Within DFT-r2SCAN, In4PAsSb2 (#160) (at 0.5 GPa) is found to have an average volume per atom of 31 A^3/atom. In experiments on AgCl (Fm-3m), the volume is 21.33 Å³/atom (diffraction). Within PET-OMAD-S (machine-learned potential), rock-salt AgCl is found to have an average volume per atom of 20 A^3/atom. Within DFT-PBEsol, Cu3AuSn4Sb4 (#215) is found to have an average volume per atom of 23 A^3/atom. ZrTiSi2 (#38) was studied in DFT-HSE06, where its average volume per atom equals 16 A^3/atom. Ge3Si6C (#160) was studied in PET-OMAD-S (machine-learned potential), where its average volume per atom equals 19 A^3/atom. Measurements on unstrained AlN (P63mc) find a volume of 10.43 Å³/atom (diffraction). wurtzite AlN (P63mc) (-0.8% biaxial strain in the (11-20) plane) was studied in PET-OMAD-S (machine-learned potential), where its average volume per atom equals 10 A^3/atom. Ag4Se3S (#6) was studied in PET-OMat-S (machine-learned potential), where its average volume per atom equals 22 A^3/atom. FrLuSe2 (#166) was studied in PET-MAD-S 1.6 (machine-learned potential), where its average volume per atom equals 33 A^3/atom. In the lab, SiC (27-layer polytype, R3m) at ambient pressure shows a volume of 10.34 Å³/atom (diffraction). Within DFT (LDA), SiC (#187) (at 3 GPa) is found to have an average volume per atom of 12 A^3/atom. TiIrGe (#187) (-0.75% uniaxial strain along [0001]) was studied in DFT-r2SCAN, where its average volume per atom equals 15 A^3/atom. CdI2-type HfS2 (at 2 GPa) was studied in DFT (LDA), where its average volume per atom equals 20 A^3/atom. Within DFT-PBEsol, CaWSeO3 (P1) is found to have an average volume per atom of 17 A^3/atom.